| crystal | space group | system | observed | functional | remark | net magnetic moment μ [μ_B/atom] |
|---|---|---|---|---|---|---|
| hexagonal Ca1 Co2 Li9 | P6/mmm | - | - | DFT (LDA) | - | 0.18 |
| orthorhombic Fe1 Mn5 Sn2 | Amm2 | at 10 GPa | - | DFT-PBE | - | 1.19 |
| orthorhombic Fe1 Ni6 Pt1 | Pmm2 | - | - | DFT-PBEsol | - | 0.86 |
| orthorhombic Co1 Fe2 Ni2 Pt3 | Pmm2 | - | - | DFT-PBE | - | 1.30 |
| monoclinic Cu1 Na1 O12 V6 | P2 | - | - | DFT (r2SCAN) | - | 0.40 |
| L12 CuNi₃ | - | - | - | DFT-PBE | doubtful | 0.39 |
| hexagonal Hf1 S4 V1 | P-6m2 | (0001) in-plane biaxial strain of +1.6%, no out-of-plane cell relaxation | - | DFT (LDA) | - | 0.10 |
| cubic Mn1 Si1 | F-43m | - | Mn1 Si1 (phase not stated): saturation moment per atom = 0.2 μB (spontaneous moment) | DFT-PBEsol | - | 1.19 |
| rhombohedral Cu3 Ni1 Pt1 | R3m | - | - | DFT (LDA) | - | 0.07 |
| monoclinic Bi1 Fe2 O6 Sb1 | Cm | - | - | PW91 | - | 0.99 |
| MnFe3Ni4 | I4/mmm | - | - | DFT-PBE | - | 1.69 |
| tetragonal Mn1 Si1 Y1 | P4/nmm | - | - | RPBE | - | 0.65 |
| orthorhombic Fe2 Pd1 Pt1 | Cmmm | - | - | DFT (r2SCAN) | - | 1.74 |
| orthorhombic Cu2 Fe1 Se4 Sn1 | Fmm2 | (100) in-plane biaxial strain of -2.4%, no out-of-plane cell relaxation | - | DFT-PBE | - | 0.00 |
| MnFeCo3Ni3 | P4mm | +1% uniaxial strain along [110] | - | DFT-PBEsol | - | 1.35 |
| rhombohedral Co1 Cr1 O3 | R3c | - | - | PBE+U | - | 0.60 |
| orthorhombic Ag3 Mg2 O6 V1 | Fddd | - | - | DFT (r2SCAN) | - | 0.00 |
| orthorhombic B4 Co1 Fe3 | Imm2 | ε_[100] = +1%, uniaxial | - | DFT-PBEsol | - | 0.53 |
| trigonal Fe2 V1 | P-3m1 | - | - | DFT-PBE | - | 0.60 |
| rutile VO₂ | - | - | - | DFT (LDA) | - | 0.31 |
| Ni | - | - | saturation moment per atom = 0.6 μB (bulk value) | DFT (LDA) | - | 0.62 |
| spinel CdFe₂O₄ | - | - | - | DFT (LDA) | not the ground state | 1.39 |
| rhombohedral Co1 Fe1 | R-3m | - | Fe0.5Co0.5 (Pm-3m): saturation moment per atom = 2.42 μB (magnetization) | DFT-PBEsol | - | 2.00 |
| tetragonal Ba1 Ca1 O6 Ru2 | P4/mmm | at 10 GPa | - | DFT (r2SCAN) | - | 0.41 |